Simulation summary

| Compound | Symmetry | System | Functional | V/N [Å^3/atom] | measured |
|---|---|---|---|---|---|
| tetragonal ZrAl | P4/mmm | - | EAM (force field) | 20.9 | - |
| TiP-type ZrAs | - | under biaxial strain of +2% in the (0001) plane | WC | 20.4 | unstrained ZrAs (P63/mmc): volume 20.16 Å³/atom (diffraction) |
| bcc W | - | - | PBEsol | 15.7 | volume 15.85 Å³/atom (298 K, diffraction) |
| tetragonal SrGe<sub>4</sub> | I4/mmm | - | r²SCAN | 22.6 | - |
| NaYS2 | R-3m | - | WC | 22.3 | volume 22.49 Å³/atom (302 K, diffraction) |
| tetragonal Sr<sub>2</sub>ZnN<sub>2</sub> | I4/mmm | - | PBEsol | 18.5 | volume 19.24 Å³/atom (diffraction) |
| rock-salt CaS | Fm-3m | - | PBE+D3(BJ) | 22.3 | volume 23.03 Å³/atom (diffraction) |
| wurtzite BeTe | - | - | r²SCAN | 22.7 | - |